Calculated properties

Compound	Space group	System	Theory	Remark	Result	lab value
InSbS4	No. 10	-	DFT-LDA	-	theoretical minimum direct band gap 0.633 eV	-
Nb3WO8	No. 221	ε = +2.4% along [111], all other strain components zero	GGA-PBEsol	-	lowest Γ-point phonon frequency excluding acoustic modes (imaginary reported as negative) -191.5 cm⁻¹	-
Ga2Al4PNAs4	No. 8	-	GGA-PBEsol	-	lowest Γ-point phonon frequency excluding acoustic modes (imaginary reported as negative) 73.37 cm⁻¹	-
Ti5SnIn2O2	I4/mmm	-	r²SCAN+D3(BJ)	-	formation energy per atom -1.1 eV/atom	-
Mg3WN3	No. 63	-	HSE12s	-	volume 11 Å³/atom	-
TaPd	No. 129	-	r²SCAN	-	a-axis length 3.288 Å; lattice constant c 6.065 Å; mass per unit volume 14.56 g/cc; average nearest-neighbor distance ⟨d_NN⟩ 2.695 Å; minimum first-shell distance around Ta 2.695 Å; longest Ta bond length in the first coordination shell 3.288 Å	-
AlBP2	P-4m2	-0.5% biaxial strain in the (001) plane	r²SCAN	-	a-axis length 3.470 Å; lattice constant c 5.225 Å; mass per unit volume 2.633 g/cc; average nearest-neighbor distance ⟨d_NN⟩ 2.114 Å; minimum first-shell distance around B 2.050 Å; longest B bond length in the first coordination shell 2.050 Å	-
full-Heusler Co2FeAl	-	-	HSE	-	net magnetization 1.3 Bohr magnetons per atom	saturation moment per atom 1.317 μB
CuNiGaAl	No. 99	-	HSE	-	elastic constant C13 122.5 GPa; elastic constant C33 175.2 GPa; elastic constant C44 91.67 GPa; Poisson's ratio (Voigt–Reuss–Hill average) 0.334; aggregate compressional wave velocity V_P 5.372 km/s; transverse elastic wave velocity in the polycrystal 2.685 km/s	-
LuCuNO	No. 123	-	GGA-PBEsol	without LO-TO splitting	highest optical phonon frequency at Γ 578 cm⁻¹	-
RbK2ReO4	No. 82	10 GPa	r²SCAN	-	lowest Γ-point phonon frequency excluding acoustic modes (imaginary reported as negative) 104.9 cm⁻¹; average high-frequency dielectric constant 3.299; orientationally averaged refractive index in the long-wavelength limit 1.816; linear birefringence (e-ray index minus o-ray index) -0.130	-
Cd4Hg2Se2TeS3	No. 5	-	GGA-PBEsol	-	lowest Γ-point phonon frequency excluding acoustic modes (imaginary reported as negative) 20.14 cm⁻¹	-
Zr3GaC	No. 221	-	HSE	-	lowest Γ-point phonon frequency excluding acoustic modes (imaginary reported as negative) 117.6 cm⁻¹	-
ordered In0.5Ga1.5S2Te	No. 1	-	r²SCAN	-	hole eff. mass (directional harmonic avg.) 0.591 m₀; maximum phonon frequency at Γ (simulation cell) 381.6 cm⁻¹; Ga2S2Te–In2S2Te mixing energy (Cc endmembers as reference) -3.546 meV/atom	-
Ti2Ru3Al	No. 123	-	r²SCAN	-	mean density of states in a window of roughly ±0.2 eV centred on E_F 0.422 states/eV per atom	-
ecandrewsite (zinc metatitanate)	-	-	PBEsol+DMFT	-	maximum dynamically screened moment of a d shell in the paramagnetic state 0.037 μ_B; maximum equal-time d-shell moment 1.173 μ_B	-
RbO	No. 64	-	GAM	doubtful: it includes the strain energy of another functional's geometry	formation energy per atom -0.8 eV/atom	RbO (Immm): formation enthalpy -1.22 eV/atom (298 K)
BaZn2SiGe	Imm2	-	DFT-LDA	-	mean density of states in a window of roughly ±0.2 eV centred on E_F 0.245 states/eV per atom	-
Ir4NiSi2	R-3m	+3% biaxial strain in the (0001) plane	LAK	-	theoretical band gap 0.0 eV	-
SrAuGe	P-6m2	-	GGA-PBEsol	-	volume 24 Å³/atom	-
TaAu2	No. 139	at the lattice parameters of HfAu2	BEEF-vdW	-	mean density of states in a window of roughly ±0.2 eV centred on E_F 0.882 states/eV per atom; average v_F 3.405 10⁵ m/s	-
IrPO4	No. 109	-	r²SCAN	-	volume 9 Å³/atom	-
ordered Ga0.6Al0.4P0.6As0.4	No. 160	-	HSE	-	electron band mass 0.34 m₀	-
SrZnAs	No. 12	-	GGA-PBEsol	doubtful	ε(0) 20	-